Calculated properties

crystal & symmetry & system & measured & method & remark & result \\
\hline
CrNi$_3$Ir & P2$_1$/m & - & - & r²SCAN & - & field gradient Vzz (Ir) 2.36 ×10²¹ V/m²; field gradient's asymmetry (Ir) 0.27 \\
C$_5$H$_5$N$_2$NaO$_4$ & P$\bar{1}$ & - & - & r²SCAN+rVV10 shifted to the HSE06 gap & - & efficiency of an ideal solar cell 0.5 μm thick by direct absorption 2.2 % \\
CaAg2V4O12 & P4/nbm & electrons & - & r²SCAN with spin–orbit coupling & The electrons are so heavy that they may hop rather than move in bands, which the calculation assumes & highest power factor over relaxation time (300 K) 6.8 ×10¹⁰ W/(m K² s); highest power factor over relaxation time (600 K) 6.4 ×10¹⁰ W/(m K² s); highest power factor over relaxation time (900 K) 5.8 ×10¹⁰ W/(m K² s) \\
ScCrSi & Pnma & - & - & r²SCAN with spin–orbit coupling & - & orbital moments (spins along b, Cr) -0.014 μB; orbital moments (spins along c, Cr) -0.011 μB \\
La$_5$In$_3$Br & P6$_3$/mcm & - & - & r²SCAN & - & quadrupole coupling size (Br) 26.3 MHz; highest NQR line (Br) 13.2 MHz \\
Cu$_2$GaAlSe$_2$S$_2$ & C2 & - & - & r²SCAN & - & rms displacement along one axis at 0 K (Cu) 0.053 Å; rms displacement along one axis at 0 K (Ga) 0.043 Å; rms displacement along one axis at 0 K (Al) 0.051 Å; rms displacement along one axis at 0 K (Se) 0.041 Å; rms displacement along one axis at 0 K (S) 0.049 Å \\
tetragonal ZnSnAs$_2$(100)/tetragonal CdSnAs$_2$(100) heterostructure, coincidence cell 2 & - & - & - & r²SCAN+rVV10 with HSE06 band edges & not checked against measurements & valence offset (film less substrate) 0.02 eV \\
GeAt$_4$O$_{12}$ & P$\bar{1}$ & W on the At site (W$_{\mathrm{At}}$), 2i site, fractional coordinates 0.49, 0.78, 0.73, in equilibrium with the competing phases the host would decompose into & - & r²SCAN with HSE06 band edges & - & formation energy with Fermi level at valence band top (charge +1) -1.24 eV; formation energy with Fermi level at valence band top (charge 0) 1.19 eV; formation energy with Fermi level at valence band top (charge -1) 3.04 eV \\
Rb6OCl3 & R-3c & - & - & HSE06 & - & computed least direct gap 0.93 eV \\
RhIrB & P2$_1$/m & - & - & r²SCAN & - & field gradient Vzz (B) -0.46 ×10²¹ V/m² \\
Ag$_2$MnGeTe$_4$ & I$\bar{4}$2m & - & - & r²SCAN+rVV10 & - & rms displacement along one axis at 0 K (Ag) 0.055 Å; rms displacement along one axis at 0 K (Mn) 0.055 Å; rms displacement along one axis at 0 K (Ge) 0.045 Å; rms displacement along one axis at 0 K (Te) 0.044 Å \\
TaMoPt$_2$ & P4/mmm & - & - & r²SCAN & - & field gradient Vzz (Ta) 5.04 ×10²¹ V/m²; quadrupole coupling size (Ta) 386 MHz; highest NQR line (Ta) 82.8 MHz; field gradient Vzz (Mo) 1.42 ×10²¹ V/m² \\
copper diphosphide (CuP$_2$) & P2$_1$/c & - & band gap 1.55 eV (optical absorption edge at room temperature) & GW (G0W0 from r²SCAN) & - & computed least direct gap 1.46 eV; computed band gap with spin-orbit coupling 1.44 eV; computed least direct gap with spin-orbit coupling 1.46 eV \\
Ti3Ir2Sn3 & P-62m & 193Ir Mössbauer spectrum & - & r²SCAN & - & quadrupole splitting (Ir) 0.03 mm/s; field gradient Vzz (Ir) 0.186 ×10²¹ V/m²; field gradient's asymmetry (Ir) 0.52 \\
ScCo$_3$C & Pm$\bar{3}$m & - & - & r²SCAN & - & spin wave stiffness 765 meV Å²; exchange stiffness 18 pJ/m \\
BaAl(BO3)F2 & P-62c & Al vacancy & - & r²SCAN with HSE06 band edges & - & unpaired electrons (charge +3) 2 \\
TlH$_5$P$_2$O$_8$ & C2/c & p-type carriers & - & HSE06 with spin–orbit coupling & - & Seebeck coefficient at 900 K (doping 1e+18 per cm³) 795 μV/K; Seebeck coefficient at 900 K (doping 1e+19 per cm³) 596 μV/K; Seebeck coefficient at 900 K (doping 1e+20 per cm³) 399 μV/K; Seebeck coefficient at 900 K (doping 1e+21 per cm³) 205 μV/K \\
CrNiPt3 & Cmcm & - & - & r²SCAN with spin–orbit coupling & - & magnetic anisotropy constant 4.30 MJ/m³; magnetic anisotropy energy 0.94 meV per magnetic atom \\
BaP$_8$ & P$\bar{1}$ & electron carriers & - & r²SCAN with spin–orbit coupling & The undoped crystal's own electrons and holes change the coefficient by 10 μV/K or more up to 10¹⁸ per cm³ at 900 K, and the second set's often at heavier doping and lower temperature too. Those values hang on the gap, and on giving electrons and holes the same relaxation time. r2SCAN usually makes a gap too narrow. HSE06 gives these bands a gap of 1.44 eV & highest power factor over relaxation time (900 K) 35 ×10¹⁰ W/(m K² s) \\
HgCd3Te4 & P-43m & Gd on Hg's site & - & r²SCAN+rVV10 with HSE06 band edges & further charges may be stable; 4f levels left out & transition level above valence band (+1/0) 1.11 eV; transition level below conduction band (+1/0) 0.01 eV \\
Hf$_3$Co$_7$Ni$_2$ & R$\bar{3}$m & - & - & r²SCAN with spin–orbit coupling & - & magnetic anisotropy constant 0.11 MJ/m³; magnetic anisotropy energy 0.015 meV per magnetic atom; magnetic anisotropy field 0.41 T; magnetic hardness parameter 0.56; bound on the energy product 85 kJ/m³ \\
ScPt$_2$Zn$_4$ & P4$_2$/mnm & - & - & r²SCAN & - & field gradient Vzz (Pt) 31.3 ×10²¹ V/m²; field gradient's asymmetry (Pt) 0.09 \\
MnRhTiS$_4$ & Cm & - & - & r²SCAN & - & rms displacement along one axis at 0 K (Mn) 0.050 Å; rms displacement along one axis at 0 K (Rh) 0.037 Å; rms displacement along one axis at 0 K (Ti) 0.045 Å; rms displacement along one axis at 0 K (S) 0.049 Å \\
amorphous Zr55Hf26Si12B7 & - & - & - & r²SCAN & a learned potential made the glass; the density missed its lab check & mean coordination by solid-angle shells 11.810; mean bond length by solid-angle shells 3.079 Å \\